DFT-r2SCAN run on cubic CrCd3Te4 [P-43m] finished: enthalpy of formation = -0.36 eV/atom
DFT-PBEsol run on hexagonal TiS (titanium(II) sulfide) [P-6m2] finished: average DOS within approximately ±0.2 eV of the Fermi level = 0.189 states/eV per atom, Fermi-surface average of vF = 2.224 10⁵ m/s, Voigt–Reuss–Hill shear modulus = 112.2 GPa, Hill-averaged Young's modulus = 271.6 GPa, C11 = 248.8 GPa, C12 = 87.26 GPa
SOGGA run on Al5N3As2 [Cm] finished: average DOS within approximately ±0.2 eV of the Fermi level = 0.110 states/eV per atom
DFT-HSE06 run on tetragonal CaAg6Ge2 [P4/mmm], under biaxial strain of +1% in the (001) plane finished: calculated electronic band gap = 0.00 eV
EAM (force field) run on CuAl8 [I4/mmm], +2% biaxial strain in the (001) plane finished: E_strained − E_unstrained = 2.845 meV atom⁻¹, mean in-plane stress (negative in compression) = 1.448 GPa
DFT-r2SCAN run on tetragonal NpOSe [P4/nmm], +0.8% [100] uniaxial strain (remark: doubtful: the cells may be in different spin or electronic states, so their differences needn't come from the stated change) finished: average DOS within approximately ±0.2 eV of the Fermi level = 0.896 states/eV per atom, spin polarization ratio near the Fermi energy = 98.71 %, max. atomic spin moment ms = 3.184 Bohr magnetons
MACE-MPA-0+D3(BJ) (machine-learned potential) run on C2H7ClN4O4S [P-1] finished: mean atomic volume = 11.4 Å3/atom; vs experiment: volume = 11.04 Å³/atom (295 K, diffraction)
DFT-r2SCAN run on monoclinic ordered In0.5Ga0.5BP2 [C2], C2 ordered phase finished: effective mass of electrons = 0.27 m₀
r2SCAN+D3(BJ) run on monoclinic VCdBr4 [C2/m], 120° spin-spiral state finished: calculated electronic band gap = 1.86 eV
DFT (LDA) run on Pd2Pt6Zr [Imm2] finished: calculated electronic band gap = 0.00 eV
MACE-MPA-0 (machine-learned potential) run on monoclinic ordered SrS0.8Se0.2 [C2/m] finished: lowest zone-center optical phonon frequency (negative if imaginary) = 73.37 cm^-1
DFT-PBEsol run on orthorhombic Sr2Ni3O5 [Cmmm] (remark: doubtful) finished: mean atomic volume = 12.6 Å3/atom
rev-vdW-DF2 run on rhombohedral CdS (cadmium(II) sulfide) [R-3m] finished: C13 = 10.04 GPa, C33 = 26.69 GPa, C44 = 5.57 GPa, Poisson's ratio (Voigt–Reuss–Hill average) = 0.347; vs experiment: CdS (P63mc): Poisson's ratio = 0.364 (isotropic average of measured elastic constants)
r2SCANh run on tetragonal ordered Zn0.5Cd0.5SiAs2 [I-4] finished: calculated electronic band gap = 1.85 eV
DFT-r2SCAN run on trigonal ZrMoSi2C4 [P3m1], P3m1 chemical order, 30% hetero-pairs finished: calculated electronic band gap = 0.00 eV
PBE0@PBE run on rhombohedral Rb2Sn2O3 [R-3m], [1-100], [0001] shear strain component = +3.6% finished: calculated electronic band gap = 2.31 eV
TM run on hexagonal La2PdNiPb2 [P-6m2] finished: mean atomic volume = 24.1 Å3/atom
DFT-PBEsol run on cubic UFe2In [Fm-3m] (remark: doubtful) finished: calculated electronic band gap = 0.00 eV
rev-vdW-DF2 run on Mo2NbTe6 [C2/m] finished: average distance from the Nb site to its 6 nearest neighbors = 2.782 Å
DFT (LDA) run on Ti6MoFe [I4/mmm] finished: average DOS within approximately ±0.2 eV of the Fermi level = 1.409 states/eV per atom
r2SCAN+rVV10 run on monoclinic C10H4Br2N4S4 [P21/c], pressure: 4 GPa finished: effective mass of electrons = 1.49 m₀
EAM (force field) run on tetragonal ZrAu8 [I4/mmm] (remark: without LO-TO splitting) finished: highest Γ-point phonon frequency = 154 cm^-1
Hartree-Fock run on tetragonal BaLu2PdO5 [P4/mbm], cell parameters taken from BaLa2PdO5 finished: median of the optical transition energies = 19.85 eV
PET-OMat-S (machine-learned potential) run on orthorhombic ZrCoNiZn [F222], under biaxial strain of -3% in the (110) plane (remark: doubtful: it relaxed to a cell whose proportions differ from the given one's by over 8%) finished: E_strained − E_unstrained = 2.784 meV atom⁻¹, mean in-plane stress (negative in compression) = -0.623 GPa